According to r²SCAN, Fe$_{5}$Co$_{3}$ [Im-3m] has a volume per atom of 11 Å^3/atom.
At the r²SCAN level, MgZn$_{2}$O$_{3}$ [Cmc2$_{1}$] shows a formation enthalpy of -2.1 eV atom⁻¹.
At the linear response in r2SCAN level, LaAlGe2 [P-3m1] shows an electron-phonon coupling constant of 0.87.
According to r2SCAN with the coupling to phonons, TiCu$_{3}$Zn [Cmcm] has a linear specific heat coefficient at the r2SCAN level of 3.82 mJ/(mol K²).
According to linear response in r2SCAN, A15 V$_{3}$As [Pm-3n] has an e-ph coupling parameter λ from the r²SCAN meta-GGA of 0.41.
According to HSE, RbGeIO6 [P312] has a formation enthalpy of -1.0 eV atom⁻¹.
At the r²SCAN level, Cs$_{2}$SiS$_{3}$ [C2/m] shows a ρ$_{calc}$ of 3.20 g/cm3, a formation energy ΔE$_{cp}$ relative to the most competing phases of -45 meV/atom and an atomization energy per atom of 3.82 eV atom⁻¹.
According to r²SCAN, Mg$_{2}$Si [Fm-3m] has a lattice thermal conductivity κ$_{a}$ at 300 K from r2SCAN BTE calculations of 12.44 W/(m K), a lattice contribution to the thermal conductivity along b at 300 K (Boltzmann transport, r2SCAN meta-GGA) of 12.44 W/(m K), a lattice thermal conductivity along the c axis at 300 K (BTE, r2SCAN) of 12.44 W/(m K), a κ-weighted median phonon MFP (r2SCAN, BTE, 300 K) of 27.6 nm, a κ$_{L}$ (avg., isotopically pure, 300 K, r2SCAN-BTE) of 13.53 W/(m K) and a relative weight of four-phonon processes in the scattering of heat-conducting phonons at 300 K (r2SCAN Boltzmann transport) of 8.0 %. Experimentally, it has a thermal conductivity of 8.2 W/(m K) (300 K) and a thermal conductivity of 7.91 W/(m K).
At the r²SCAN level, Al23B50 [P-1] shows a bulk elastic modulus of 195 GPa.
According to r²SCAN, ThPt$_{2}$ [I4/mmm] has a bulk elastic modulus of 159 GPa.
According to Meep, on r2SCAN with the gap of HSE06, Ca2Hf3O8 [C2/m] has a metalens zone efficiency at 365 nm of 48.5 %.
At the full matrix elements in PBEsol, on HSE06's bands level, ZnAlSbTe [R3m] (remark: not converged) shows a mobility of electrons from a full-matrix-element calculation of 1100 cm²/Vs.